Simulation summary

| crystal | space group | case | theory | remark | result | experimental value |
|---|---|---|---|---|---|---|
| monoclinic NiP$_{2}$ | - | - | r²SCAN | - | computed Kane energy E$_{P}$ of the lowest direct interband transition 2.13 eV; computed optical absorption edge minus bandgap 0.05 eV | - |
| LuTe | P-6m2 | - | r²SCAN | - | maximum magnetic moment on an individual atom 0.28 μ_B; net magnetization 0.17 T; magnitude of the spin polarization at the Fermi level 32 %; E(lowest non-FM order) − E(FM) 13.6 meV per magnetic atom | - |
| Al$_{10}$O$_{17}$Si | P6$_{3}$mc | - | HSE | without LO-TO splitting | highest phonon wavenumber at q = 0 (without LO–TO splitting) 1269 cm-1 | - |
| KO$_{6}$Te$_{2}$Y | P2$_{1}$/c | temperature: 300 | Boltzmann equation in PET-MAD, on a structure that the potential relaxed and DFT didn't | - | proportion of lattice thermal conductivity due to interband phonon tunnelling at room temperature (Boltzmann transport, machine-learned interatomic potential) 23 %; 4ph share of the total scattering rate of heat-carrying phonons at room temperature (phonon BTE with an ML potential) 12 %; MFP below which phonons contribute 50% of κ$_{lat}$ at room temperature (ML potential, BTE) 5.5 nm | - |
| AsSbZn | I2$_{1}$2$_{1}$2$_{1}$ | - | HSE | - | computed lowest direct bandgap 0.99 eV; density ρ 5.94 g/cm3; E$_{hull}$ (compound itself excluded from the hull) 79 meV atom⁻¹ | - |
| Br$_{2}$Ca | Pbcn | - | r²SCAN+rVV10 | - | mean atomic volume 32.0 Å^3/atom | Br2Ca (Pnnm): volume = 32.74 Å³/atom (diffraction) |
| Cu$_{3}$Na$_{3}$P$_{2}$ | P-3m1 | - | an optimally tuned hybrid (PBE-based, with a spin-orbit correction) | - | computed lowest direct band gap minus fundamental band gap from the optimally tuned hybrid 0.11 eV | - |
| C$_{3}$N$_{6}$Sc$_{2}$ | C2/m | gap: HSE06, wavelength: 589, thickness: 500 | an independent-particle absorption spectrum (r²SCAN, shifted to HSE06's gap) | - | computed optical absorption edge minus bandgap 0.34 eV; spread in the absorption edge across light polarizations 0.10 eV | - |